Crystal, Space group, Method, Remark, Formation energy [eV per atom], experiment
ordered Cd₀.₂Zn₀.₈Te, R3m, SevenNet-l3i5 (machine-learned potential), -, -0.47, -
PbZn₃TeSe₃, Pm, BEEF-vdW, -, -0.52, -
Ba6SeSTe4, C2/m, optB86b-vdW, doubtful: it includes the strain energy of another functional's geometry, -1.96, -
TaAu₂Al, P6₃/mmc, r²SCAN+SOC, -, -0.05, -
BaPbNb₂N₂O₄, I4mm, GGA-PBEsol, -, -1.94, -
TlSiP, R3m, GGA-PBEsol, -, 0.19, -
ordered Sn₀.₄Si₀.₁Ge₀.₅, Imm2, GGA-PBEsol, -, 0.07, -
W₂PtPd₃, Pmm2, PET-MAD-S 1.6 (machine-learned potential), -, -0.12, -
PtSb₂, Fm3̄m, RPA@r²SCAN, -, -0.24, "PtSb2 (Pa-3): formation enthalpy = -159.6 kJ/mol (powder, high-temperature direct synthesis calorimetry)"
TaNiCo₄, F4̄3m, optB86b-vdW, -, -0.11, -
CaMgAu₂Sn, I4̄m2, GGA-PBEsol, -, -0.59, -
BaAl₂S₄, Ama2, r2SCAN meta-GGA, -, -1.69, -
ordered ZnS₀.₃₇₅Se₀.₆₂₅, R3m, GGA-PBEsol, -, -0.72, -
CsRbK2ZnSb2, R3m, DFT-LDA, -, -0.43, -
Zr₃V₂NbN₆, P3m1, HSE06 hybrid DFT, doubtful: it includes the strain energy of another functional's geometry, -1.37, -
Ta₃Se, Pm3̄n, HSE06 hybrid DFT, -, -0.02, -
Ag2Sn3, P-3m1, vdW-DF2, -, 0.12, -
MoGa, Cmcm, MACE-MPA-0 (machine-learned potential), -, 0.01, -
VZr₂S₃Se₃, P3m1, HSE06 hybrid DFT, doubtful: it includes the strain energy of another functional's geometry, -1.39, -
TaNb2S2Se4, P3m1, DFT-LDA, -, -0.97, -
ordered PbSe₀.₅S₀.₅, C2/m, HSE06 hybrid DFT, -, -0.58, -
TaNbWAg₃, Pm, LAK, doubtful: it includes the strain energy of another functional's geometry, 0.66, -
Pb₂SbI, R3̄m, DFT-LDA, -, -0.37, -
SrIn₂S₂Se₂, Cccm, SG4, -, -0.98, -